DFT results

monoclinic Tl3YAc2Te6 (C2/m), +2% biaxial strain in the (010) plane, other dimensions held / r²SCAN / energy relative to the unstrained structure 6.330 meV atom⁻¹ / average in-plane stress (σ_xx + σ_yy)/2 (tensile > 0) 1.242 GPa
ceria (CeO2), +1% biaxial strain in the (111) plane / GGA-PBEsol / volume 13.2 Å3/atom [expt.: unstrained CeO2 (Fm-3m): volume 13.20 Å³/atom (diffraction)]
RbFeF6 (R-3m), on the lattice of RbRuF6 / vdW-DF2 / magnetic moment per atom 0.38 μB/atom
orthorhombic AlGa3Sb4 (Amm2) / DFT-LDA / volume 27.9 Å3/atom
monoclinic TiF2Cl2 (P2/c), at 4.5 GPa / r2SCAN+D3(BJ) / minimum optical phonon frequency ω_min at the Γ point (imaginary modes negative) 79.18 cm-1
NaCl-type HgS / DFT-LDA / volume 19.9 Å3/atom [expt.: HgS (F-43m): volume 25.05 Å³/atom (diffraction)]
rhombohedral In3GaAsBi3 (R3m), on the lattice of In3GaAsSb3 / r2SCAN+rVV10 / theoretical E_g 0.00 eV
tetragonal CrWZr4 (P4/mmm) / r²SCAN / minimum optical phonon frequency ω_min at the Γ point (imaginary modes negative) 56.05 cm-1
monoclinic Ni2Co2Cr (C2/m) / PET-OMat-S (machine-learned potential) / volume 10.8 Å3/atom
cubic BiHgBaK (F-43m) / GGA-PBEsol / volume 35.3 Å3/atom
hexagonal In3AsO4 (P6_3) / HSE / volume 20.9 Å3/atom
tetragonal Ti3BC3 (P4/mmm) / HSE / electronic density of states near the Fermi level (within about 0.2 eV) 0.180 states/eV per atom / Voigt–Reuss–Hill shear modulus 179.1 GPa / E_VRH 430.7 GPa / C11 475.9 GPa / C12 125.4 GPa / C13 87.58 GPa
orthorhombic Ga5Ni2La (Immm) / BLYP / volume 18.6 Å3/atom
tetragonal ReCrNb10 (I4/mmm) / r²SCAN / minimum optical phonon frequency ω_min at the Γ point (imaginary modes negative) 69.45 cm-1
β-SrSi2 (I4_1/amd) / GGA-PBEsol / formation energy per atom -0.43 eV atom⁻¹ [expt.: formation enthalpy -120.9 kJ/mol (298 K, Knudsen effusion mass spectrometry and weight loss)]
rhombohedral NiSrSi2 (R-3m) / HSE (remark: without LO-TO splitting) / ω_max(Γ) 336 cm-1